DFT results

Compound, Space group, System, Method, Remark, Result, measured
Ge4Si3, Cm, "neutral silicon vacancy (site 5 of 6), Ge-rich limit, 42-atom supercell", LDA, doubtful: it includes the strain energy of another functional's geometry, energy of formation 3.1 eV, -
ordered In0.4Ga0.4Al0.2As, R3m, "neutral arsenic-on-gallium antisite defect (site 2 of 2), calculated in a cell of 40 atoms", PBE, -, mean radial shift ⟨Δr⟩ of the defect's first neighbours (negative if inward) 0.087 Å; max. displacement of host atoms 0.116 Å, -
yttrium scandium indium nitride YSc2In3N6, P3m1, "carbon atom occupying a nitrogen lattice site (site 1 of 6), 1-in-18 replacement", PBEsol, -, unit-cell parameter a 3.304 Å; lattice parameter c 15.82 Å; mean dopant–neighbour distance over the 6 closest atoms 2.338 Å; relative variation of the volume per atom 0.647 %, -
CsI3, Pnma, "(001) surface, 10.1 Å film", r2SCAN+rVV10, doubtful: it includes the strain energy of another functional's geometry, γ_surf 0.2 J m-2, -
ordered W0.5Mo0.5STe, P-6m2, "phosphorus atom occupying a sulfur lattice site, ε_biaxial = -1.6%, strain plane (0001) in the ordered-cell basis, doping level 1/8", HSE06, -, calculated occupied-unoccupied gap 0.000 eV, -
MgSn4GeO6, -, sheet, r²SCAN, doubtful, E_vac − E_CBM 2.7 eV, -
yttrium niobium oxide YNbO4, P2/c, "(001) surface plane, film 10.5 angstroms in thickness", r²SCAN, -, E_vac − E_CBM 3.6 eV, -
gamma-TiCu(001) surface, -, film 5.9 angstroms in thickness, PBEsol, doubtful: it includes the strain energy of another functional's geometry, γ_surf 2.9 J m-2, -
cesium indium iodide CsInI2, P-3m1, "(10-10) surface plane, film 13.4 angstroms in thickness", r²SCAN, doubtful: it includes the strain energy of another functional's geometry, γ_surf 0.1 J m-2, -
HgZnSSe, R3m, -, MACE-MPA-0 (machine-learned potential), -, heat of formation -0.5 eV/atom, -
4H-SnS2, -, "sheet, 2-layer", PBE+D2, -, E_vac − E_CBM 5.3 eV, "SnS2 (P-3m1): electron affinity = 4.16 eV (single crystal, 300 K, slight surface contamination, possible band bending, XPS and IPES)"
sodium aluminum silicide NaAlSi, Cmme, -1% biaxial strain in the (110) plane, PBE, -, density of states N(E) averaged over approximately E_F ± 0.4 eV 0.145 states/eV per atom, -
zinc-blende Si0.5Ge0.5, -, -, optB88-vdW, -, average volume per atom 22 Å^3/atom, -
CsBe2BO3F2, R32, "P substituting for O, 1 in 12", HSE03, -, calculated largest energy gap near the Fermi level 2.587 eV; calculated occupied-unoccupied gap 2.417 eV; M_tot per cell 1 μ_B; maximum spin magnetic moment on a single atom 0.204 μ_B, undoped CsBe2BO3F2 (R32): optical gap = 8.23 eV (UV absorption edge)
Ga2AlPAs2(11-20) surface, P3m1, film 4.0 angstroms in thickness, PBE, -, E_vac − E_CBM 3.7 eV, -
Ta-W-Mo compound Ta3WMo2, Amm2, "neutral tantalum-on-molybdenum antisite defect (8-fold site), calculated in a cell of 24 atoms", r²SCAN, -, density of states N(E) averaged over approximately E_F ± 0.4 eV 0.709 states/eV per atom, -
ordered AlP0.25As0.75, Pmm2, "germanium atom occupying an arsenic lattice site (site 2 of 2), 1-in-12 replacement", r²SCAN, doubtful, ΔE_sub 2.3 eV, -
ordered HgS0.2Se0.4Te0.4(11-20) surface, R3m, film 6.8 angstroms in thickness, PBE, -, mean distance to the closest neighbouring atom 2.662 Å; separation of the film's two opposite outermost atomic planes 5.147 Å; minimum atomic pair distance r_min 2.512 Å, -
tungsten titanium carbide WTi3C4, R-3m, "zirconium atom occupying a titanium lattice site (site 2 of 2), 1-in-12 replacement", rVV10, -, density of states N(E) averaged over approximately E_F ± 0.4 eV 0.288 states/eV per atom, -
ordered Hf0.25Ti0.75Si, Pm, "arsenic atom occupying a silicon lattice site (site 7 of 8), with 12.5% arsenic", LDA, -, density of states N(E) averaged over approximately E_F ± 0.4 eV 0.414 states/eV per atom, -
GaAl2SbAs2(100) surface, I-4m2, film 8.4 angstroms in thickness, RPBE, -, E_vac − E_CBM 3.8 eV, -
InSbSeTe2, R3m, "sheet, 3-layer", PBE+D3(BJ), -, mean distance to the closest neighbouring atom 2.924 Å; out-of-plane distance between the outermost atoms 26.03 Å; average spacing between adjacent layers 9.623 Å, -
Y-Sn compound YSn3, Pm-3m, "(111) surface plane, film 8.0 angstroms in thickness", RPBE, doubtful: it includes the strain energy of another functional's geometry, γ_surf 0.2 J m-2, -
scandium aluminum nitride Sc2AlN3, P-3m1, "(10-10) surface plane, film 8.1 angstroms in thickness", PBE, -, γ_surf 2.9 J m-2, -